r2SCAN+rVV10 run on LiMoS2 [P-1] finished: bulk modulus B = 91 GPa
r2SCAN run on wolframite InTaO4 [P2/c] finished: electronic part of the relative permittivity at the r²SCAN level = 4.50
r2SCAN run on Mg2AsN3 [Cmc21], (110) surface finished: surface energy per unit area = 1.68 J/m²
r2SCAN+rVV10 run on AcBi3S6 [P21/m] finished: ΔH_f = -0.97 eV atom⁻¹
r2SCAN+rVV10 run on AgFe2AlTe4 [I-42m] finished: bulk modulus B = 50 GPa
r2SCAN run on TiSb12O20 [I23] finished: calculated band gap E_g = 2.80 eV
r2SCAN run on Ba2HfTiO6 [P4mm] finished: ΔH_f = -3.53 eV atom⁻¹
derived from the RPA on formation and cohesion (on r2SCAN's orbitals) run on CaIn [Pm-3m] finished: RPA formation energy of the compound per Ca atom = -0.88 eV
r2SCAN run on CoRu7 [P-6m2] finished: theoretical density = 12.08 g cm⁻³, formation energy with respect to competing phases = 79 meV per atom, atomisation energy per atom = 6.02 eV atom⁻¹, Fermi-level density of states = 0.96 per eV per atom
HSE06 run on cubic RbSrCl3 finished: calculated band gap E_g = 6.00 eV
r2SCAN run on Fe3Al2B2 [Cmmm], without spin polarization finished: theoretical density = 6.07 g cm⁻³, atomisation energy per atom = 4.97 eV atom⁻¹, Fermi-level density of states = 0.763 per eV per atom
r2SCAN run on Li5IrZn2 [Pbam] finished: magnetization M = 0.00 Bohr magnetons per atom
r2SCAN run on LiTlO2 [I4_1/amd] finished: magnetization M = 0.00 Bohr magnetons per atom
r2SCAN run on ScNi4Si(001) surface [Cmmm], without spin polarization finished: surface energy per unit area = 2.22 J/m²
AFQMC on cohesion (against r2SCAN) run on Rb2NaBiF6 [Fm-3m] finished: AFQMC correction to the cohesive energy = -0.01 eV atom⁻¹
HSE06 run on GeTe [Pnma] finished: calculated direct band gap = 0.84 eV, calculated band gap with SOC = 0.48 eV [experiment: GeTe (distorted rock salt, R3m): band gap = 0.6 eV]
r2SCAN run on Mn24Al5 [I-43m] finished: theoretical density = 6.15 g cm⁻³, formation energy with respect to competing phases = 74 meV per atom, atomisation energy per atom = 3.35 eV atom⁻¹, Fermi-level density of states = 0.56 per eV per atom
r2SCAN run on Mo5B6 [Cmmm] finished: magnetization M = 0.00 Bohr magnetons per atom
r2SCAN run on Nb3N2(130) surface [Immm] finished: surface energy per unit area = 1.62 J/m²
r2SCAN run on Pd8In [I4/mmm] finished: magnetization M = 0.00 Bohr magnetons per atom
r2SCAN+rVV10 run on Cd2GeSiP4 [I-4] finished: atomic volume = 21.6 Å³ per atom
r2SCAN run on Heusler Pd2TiAl finished: bulk modulus B = 172 GPa
r2SCAN+U+rVV10 run on KGdCuO3 [C2/m] finished: ΔH_f = -2.29 eV atom⁻¹
r2SCAN run on Ta3NiB3(001) surface [Cmcm], without spin polarization finished: work function = 4.40 eV